Simulation summary

CdCo2SiO6 in P-3m1
functional: MACE-MPA-0 (machine-learned potential)
remark: doubtful: it relaxed to a cell whose proportions differ from the given one's by over 8%
volume per atom: 11.1 A^3/atom

C5Si7 in P3m1, at 1.5 GPa
functional: MEAM (force field)
volume per atom: 11.6 A^3/atom

HfSe$_2$ (hafnium diselenide), 2D sheet
functional: DFT (PBEsol)
electron affinity χ: 5.03 eV

CoPd$_2$Ni$_3$ in Amm2, (001) plane strained biaxially by -1.2%
functional: EAM (force field)
strain energy per atom: 1.562 meV per atom
average of the two in-plane principal stresses (tension taken as positive): -1.746 GPa

Ta$_4$Ru$_2$C$_3$N$_3$ in P$\bar{6}$2m
functional: PBE+rVV10L
E$_f$: -0.43 eV/atom

HfVCrN3 in P3m1, at 4.5 GPa
functional: DFT (PBE)
remark: doubtful: the cell's symmetry or starting geometry may have kept it from a lower structure
unit cell dimension a: 3.054 Å
unit cell dimension c: 7.169 Å
mass per unit volume: 9.277 g/cm3
mean nearest-neighbour distance: 2.098 Å
mean Cr-site bond distance (CN = 6): 2.088 Å

Hf$_2$TiO$_6$ in P$\bar{3}$m1
functional: DFT (PBEsol)
unit cell dimension a: 3.528 Å
unit cell dimension c: 8.496 Å
mass per unit volume: 9.084 g/cm3
mean nearest-neighbour distance: 2.105 Å
shortest Ti–neighbor distance in the first coordination shell: 2.021 Å
distance from titanium to the furthest atom in its first coordination sphere: 2.126 Å

Fe$_2$GaP in P2$_1$, (001) plane strained biaxially by +3%
functional: DFT (PBEsol)
distance from gallium to the furthest atom in its first coordination sphere: 2.881 Å
ε$_⊥$ (normal to the (001) plane): -2.525 %

lacunar spinel V$_4$AlS$_8$ in F$\bar{4}$3m
functional: DFT (PBE)
unit cell dimension a: 9.714 Å
mass per unit volume: 3.530 g/cm3
mean nearest-neighbour distance: 2.292 Å
measured: a = 9.688 Å (single crystal, single-crystal X-ray diffraction)

CsAlSiO$_4$ in Pna2$_1$, under +1.2% shear between [010] and [001]
functional: DFT (PBEsol)
calculated electronic band gap: 4.64 eV

Ni4InGa in P-6m2
functional: MACE-MPA-0 (machine-learned potential)
volume per atom: 13.0 A^3/atom

NaAgCl$_2$ in P4/mmm
functional: DFT (PBE)
E$_f$: -1.15 eV/atom